DFT results

* Li2AuH5 in I4mm: MS2 calculated minimum direct energy gap 2.324 eV
* Ga3BN3P in P3m1, no. 156: PBEsol calculated minimum direct energy gap 0.358 eV
* CuRbCl2 in P4/nmm, no. 129: RS-DDH calculated minimum direct energy gap 4.786 eV
* AuRb2I in R-3m, no. 166: DD-RSH-CAM calculated minimum direct energy gap 4.429 eV
* AlBNAs in R3m, -1% biaxial strain in the (11-20) plane: HSE06 calculated minimum direct energy gap 1.547 eV
* Mg4SnSe2Te3 in R3m, -1% biaxial strain in the (0001) plane: HSE06 calculated minimum direct energy gap 1.616 eV
* Sb3GaSe2S2Te2 in Cm, no. 8: LDA calculated minimum direct energy gap 0.552 eV
* cubic WCaBa2O6: HSE06 calculated minimum direct energy gap 4.365 eV [lab value: WCaBa2O6 (I4/m): band gap = 3.6 eV (powder, diffuse reflectance)]
* In2MgSe4 in P-42m, no. 111: LDA calculated minimum direct energy gap 1.032 eV
* Ga2In2S3Se in Cm, no. 8: HSE06+D3(BJ) calculated minimum direct energy gap 1.825 eV, directional harmonic mean hole mass ⟨1/mh*⟩⁻¹ 0.353 mₑ, G_Hill 21.32 GPa, VRH Young's modulus 53.57 GPa, Poisson's ratio νH in the Hill approximation 0.256
* SnSr4Te5 in I4/mmm, no. 139: sX-LDA calculated minimum direct energy gap 1.091 eV
* BiYOS2 in Ima2, no. 46: HSE06 calculated minimum direct energy gap 2.385 eV
* Cu2TeBr6 in R-3, no. 148, under uniaxial strain of -2.4% in the [1-100] direction: HSE06+D3 calculated minimum direct energy gap 2.564 eV, strain energy per atom 1.261 meV per atom
* SO3 in P21/c, no. 14: LDA calculated minimum direct energy gap 5.543 eV
* ZnMg3CsPAs2 in Pmm2, no. 25: SCAN0 calculated minimum direct energy gap 2.663 eV
* Cs4TeSeS4 in Cm, no. 8: HSE06 calculated minimum direct energy gap 2.151 eV